Computed values

[r2SCAN0] BaSr2P2O8 (space group R-3m): calculated band gap = 8.72 eV
[HSE06] Y3RuO7 (space group Amm2): calculated band gap = 2.29 eV
[rev-vdW-DF2] antimony arsenide (space group R3m): calculated band gap = 0.00 eV; vs experimental value: band gap 0 eV (metallic, no gap)
[r2SCAN] MgCs2H4 (space group I4/mmm): calculated band gap = 3.53 eV
[G0W0 with spin-orbit coupling] SbTeBr (space group P3m1): calculated band gap = 1.20 eV
[GW (G0W0 from r2SCAN)] calcite-type ScBO3 (space group R-3c): calculated band gap = 7.59 eV
[HSE06] RhNi2Cs2Se4 (space group C2/m): calculated band gap = 1.43 eV
[r2SCAN+U] Fe15O16 (space group P-1): calculated band gap = 1.07 eV
[r2SCAN+rVV10] sodium yttrium bromide (space group P21/c): calculated band gap = 4.78 eV
[HSE06] Si2C6H18S (space group C2/c): calculated band gap = 5.64 eV
[HSE06] double perovskite MoZnSr2O6 (space group I4/m): calculated band gap = 3.65 eV; vs experimental value: band gap 2.7 eV (powder, diffuse reflectance)
[r2SCAN] Ti3GeC2 (space group P63/mmc): calculated band gap = 0.00 eV; vs experimental value: band gap 0 eV (MAX phase, a metal, no gap)
[r2SCAN] ZrAg2TeO6 (space group R3): calculated band gap = 1.28 eV
[r2SCAN] potassium ozonide (space group I4/mcm): calculated band gap = 1.76 eV
[r2SCAN] CoNbAs (space group Pnma): calculated band gap = 0.00 eV
[HSE06] BeCaPH (space group P3m1): calculated band gap = 1.81 eV
[HSE06] cesium trifluoromethoxide (space group P21/c): calculated band gap = 8.01 eV
[HSE06 with spin-orbit coupling] SnSc2Sb (space group Cmcm): calculated band gap = 0.00 eV
[HSE06+D3] CdCa2As2 (space group Cmc21): calculated band gap = 1.49 eV; vs experimental value: band gap 1.0 eV (UV/vis absorption)
[HSE06] VTi15O24 (space group P1): calculated band gap = 1.70 eV
[GW (G0W0 from HSE06)] PbBa3Cl8 (space group I4/mmm): calculated band gap = 7.13 eV
[HSE06] CuLiO2 (space group C2/m): calculated band gap = 2.32 eV
[HSE06] BiYO3 (space group R3c): calculated band gap = 4.47 eV; vs experimental value: BiYO3 (defective fluorite-type cubic, Fm-3m): smallest direct gap 3.6 eV (film, spectroscopic ellipsometry and optical transmission)
[HSE06] Ca2ScNbO6 (space group P21/c): calculated band gap = 4.91 eV